formula, symmetry, system, experiment, theory, remark, ionization potential [eV]
fluorite-type strontium fluoride, -, "(110) face, 6.1 Å thick", "SrF2 (Fm-3m): ionisation energy = 10.96 eV (printed as work function, Fermi energy plus half the gap)", r2SCAN meta-GGA, -, 6.61
ordered GaAs0.5P0.5, "Cm, #8", "(010) face, 5.9 Å thick", -, HSE06@PBE, -, 5.87
tetragonal YOCl, P4/nmm, "(100) surface, 5.9 Å film", -, DFT-LDA, -, 6.58
BiSb3Se2Te4, "Cm, #8", "freestanding sheet, 1L", -, PBE0@PBE, -, 5.47
AlSb (aluminum antimonide), "F-43m, #216", "(110) face, 8.8 Å thick", ionisation energy = 5.22 eV ((110) face), HSE06@PBE, -, 5.17
beta-LiAsSe2, -, "(010) face, 8.1 Å thick", -, GGA-PBE, -, 5.23
In4NP3, R3m, "(11-20) surface, 10.2 Å film", -, r2SCAN meta-GGA, -, 5.36
ordered Mg0.5Zn0.5Cl2, "P2/m, #10", "freestanding sheet, number of layers: 2", -, r²SCAN+D3(BJ), -, 8.28
ordered GaTe0.5Se0.5, "P3m1, #156", "freestanding sheet, number of layers: 4", -, optB88-vdW, doubtful, 5.61
GeAsSe, "Pnna, #52", "freestanding sheet, number of layers: 2", -, PBEsol+D3(BJ), -, 5.60
β-sodium disulfide, -, "(11-20) face, 6.7 Å thick", -, r2SCAN meta-GGA, -, 4.28
HfSSe, "P3m1, #156", "freestanding sheet, number of layers: 2", -, HSE06 hybrid DFT, doubtful, 6.24
Ga2SeS, -, sheet, -, HSE06 hybrid DFT, doubtful, 6.50
ordered Hf0.5Ti0.5S2, "Pc, #7", "(010) face, 17.9 Å thick", -, GGA-PBE, -, 5.92
zinc-blende gallium nitride, -, "(110) face, 9.6 Å thick", GaN (P63mc): ionisation energy = 7.5 eV (p-type; sum of electron affinity and band gap), PBEsol+D3(BJ), -, 5.87
β-silicon nitride, -, "(0001) face, 7.3 Å thick", -, GGA-PBE, -, 5.76
ordered AlP0.5As0.5, "P3m1, #156", "(11-20) face, 9.9 Å thick", -, vdW-DF-C09, -, 5.50
MgTe (magnesium telluride), -, "(10-10) thin film, approximately 12 Å thick", -, PBE+D3+SOC, -, 5.60
anatase-type ZrO2, I41/amd, "(110) surface, 8.5 Å film", -, r2SCAN meta-GGA, -, 6.59
tetragonal perovskite barium metaplumbate, -, "(100) face, 6.0 Å thick", -, PBE+D3, -, 5.51
Bi2Te2Se, -, "neutral Te-on-Se antisite (Te_Se) in a sheet, in-plane strain εxx = εyy = -1%, 35 atoms per cell", -, GGA-PBEsol, -, 5.28
ZnGa2S4 (zinc thiogallate), "R-3m, #166", "freestanding sheet, number of layers: 2", -, HSEsol, -, 5.91
YScIn2N4, Cm, "(010) surface, 8.3 Å film", -, GGA-PBEsol, -, 3.93
ordered Ga0.5Al0.5N, "Pmn21, #31", "(100) face, 9.4 Å thick", -, GGA-PBE, -, 5.87
CuPt-ordered In0.5Ga0.5P, "R3m, #160", "(11-20) face, 4.1 Å thick", -, HSE06@PBE, -, 5.96
NiClBr, "R3m, #160", "freestanding sheet, 1L", -, PBE+D2, doubtful, 5.87
ordered Ge0.5Si0.5O2, "Cmmm, #65", "(010) face, 6.1 Å thick", -, r2SCAN meta-GGA, -, 8.33
ordered AlP0.25As0.5Sb0.25, "R3m, #160", "(11-20) face, 6.1 Å thick", -, GGA-PBE, -, 5.12
ordered Cd0.5Zn0.5O, "R3m, #160", "(11-20) face, 10.1 Å thick", -, PBE+D3(BJ), -, 5.53
PbI2 (lead iodide), "Cmce, #64", "freestanding sheet, number of layers: 3", -, rSCAN, -, 6.46
GeBiSbTe4, C2/m, "sheet, 2 layers", -, HSE06 hybrid DFT, -, 4.87
stishovite (SiO2), P42/mnm, "(100) surface, 16.9 Å film", SiO2 (amorphous): ionisation energy = 9.4 eV, GGA-PBE, -, 8.51